formula  space group  system  lab value  theory  remark  result
Ti2CN  P4/mmm  (110) surface, slab thickness = 6.4 Å  -  DFT-PBEsol  -  DOS within ~0.2 eV of E_F 0.309 states/eV per atom
ReO3-type WO3  -  -  a = 3.772 Å (powder)  DFT-PBEsol  -  lattice constant a 3.799 Å
TiHf2NbO8  Pmmm  -  -  DFT-PBE  doubtful  DOS within ~0.4 eV of E_F 0.302 states/eV per atom
HfSiO4  Cmmm  -  HfSiO4 (I41/amd): formation enthalpy -2050 kJ/mol (powder, 298 K, drop solution calorimetry)  DFT-PBEsol  doubtful: it includes the strain energy of another functional's geometry  heat of formation -3.1 eV per atom
Tl6TeO6  R-3  -  -  DFT-PBE  -  average volume per atom 24 Å³/atom
PbHgTe2  R3m  sheet, number of layers: 3  -  HSE06@PBE  doubtful  ionization potential (IP) 5.2 eV
Hf2Cd  I4/mmm  (001) surface, 13.7 Å film  -  r2SCAN+rVV10  -  WF 4.4 eV
Cr3Si-type Nb3Si  -  -  -  DFT-r2SCAN  -  shear modulus (VRH average) 74.20 GPa; Hill-averaged Young's modulus 196.9 GPa; elastic constant C11 320.8 GPa; elastic constant C12 123.9 GPa; elastic constant C44 61.33 GPa; polycrystalline Poisson's ratio ν (Hill average) 0.327
Co2Cu2Al  Imm2  -  -  DFT-r2SCAN  -  DOS within ~0.2 eV of E_F 0.554 states/eV per atom; degree of spin polarisation around E_F -48.94 %; maximum local spin moment 1.819 μ_B
alpha-HAlO2  -  -  -  DFT-PBEsol  -  calculated energy gap 5.9 eV
rock-salt TiN  Fm-3m  neutral Ti vacancy, 32-atom cell, Ti-rich  -  DFT-PBE  -  formation energy E_f 3.4 eV
KRbWCl6  F-43m  -  -  DFT-r2SCAN  -  density ρ 3.606 g/cc; mean nearest-neighbour (NN) spacing 2.620 Å; lattice constant a 9.865 Å; mean bond length at the Rb site for 12-fold coordination 3.489 Å; mean bond length at the K site for 12-fold coordination 3.489 Å
willemite-II Si3N4  I-43d  Ga substituting for Si, 1-in-12 replacement  -  DFT-PBEsol  doubtful  cell spin magnetic moment 0.000 μ_B; maximum local spin moment 0.000 μ_B
rock-salt MgS  -  (001) surface, slab thickness = 7.8 Å  -  MACE-MPA-0 (machine-learned potential)  -  surface energy σ 0.4 J/m2
Si5C  Imm2  neutral C vacancy, 30-atom cell, Si-rich  -  PET-MAD-S 1.6 (machine-learned potential)  -  formation energy E_f 2.4 eV
Zn2CdS3  Cmc21  -  -  Stillinger-Weber (force field)  -  ΔH_mix relative to CdS (P63mc) and ZnS (P63mc) 10.22 meV/atom